2H-AlP (-1% biaxial strain in the (0001) plane) was studied in MACE-MPA-0 (machine-learned potential) (remark: without LO-TO splitting), where its top zone-centre optical mode equals 405 1/cm.
Within RPBE, Mn₃FeNi₁₂ (P4/mmm, tetragonal) (+4.5% biaxial strain in the (001) plane) is found to have a net magnetic moment μ of 1.22 μB per atom.
Within HSE06 hybrid DFT, a 2D form of Hf₂TiS₃Se₃ is found to have an ionization potential (IP) of 6.13 eV.
Within MACE-MPA-0 (machine-learned potential), YLuSi₂O₇ (C2/m, monoclinic) is found to have a ΔEf of -3.43 eV/atom.
CuPTe₂ (R3̄m, rhombohedral) was studied in r2SCAN+D3(BJ)-ATM+SOC, where its density of states within about 0.2 eV of the Fermi energy equals 0.343 states/eV per atom.
When C (Fd-3m) is measured, the volume is 5.67 Å³/atom (313 K, diffraction). 4H-C was studied in Tersoff (force field), where its volume per atom equals 5.7 Å³/atom.
Within DFT (PBEsol), pyrargyrite Ag₃SbS₃ (-0.8% biaxial strain in the (0001) plane) is found to have an average electron effective mass of 0.42 m₀.
Sn₂Pt₂SSe₇ (P3m1, trigonal) was studied in rev-vdW-DF2, where its volume per atom equals 22.9 Å³/atom.
YVCoAu (Amm2, orthorhombic) (at 10 GPa) was studied in SevenNet-0 (machine-learned potential) (remark: doubtful: it relaxed to a cell whose proportions differ from the given one's by over 8%), where its volume per atom equals 16.9 Å³/atom.
Within r2SCAN meta-GGA, Ba2SnTiO6 (P4/mmm) (at 2 GPa) (remark: doubtful) is found to have an average electron effective mass of 0.72 m₀.
Within DFT (PBE), LiLaVO₄ (P4/nmm, tetragonal) (spins alternating (100) planes) is found to have a volume per atom of 12.0 Å³/atom.
Within DFT (PBE), AlZr (P6̄m2, hexagonal) is found to have a lowest q = 0 optical phonon frequency ν_opt (minus sign if imaginary) of 150.5 1/cm.
TaNb₃VN₅ (R3m, rhombohedral) (at 4 GPa) was studied in DFT-LDA, where its density of states within about 0.2 eV of the Fermi energy equals 0.534 states/eV per atom.
SnCd₃Se₂Te₂ (Pm, monoclinic) (on the lattice of SnGe3Se2Te2) was studied in rVV10, where its lowest q = 0 optical phonon frequency ν_opt (minus sign if imaginary) equals 26.28 1/cm.
Within DFT-LDA, Sn₂PbSi (R3m, rhombohedral) is found to have a volume per atom of 31.1 Å³/atom.
Within DFT (PBE), Ti₂Mo₃Ni (Cm, monoclinic) (at 3 GPa) is found to have a volume per atom of 15.1 Å³/atom.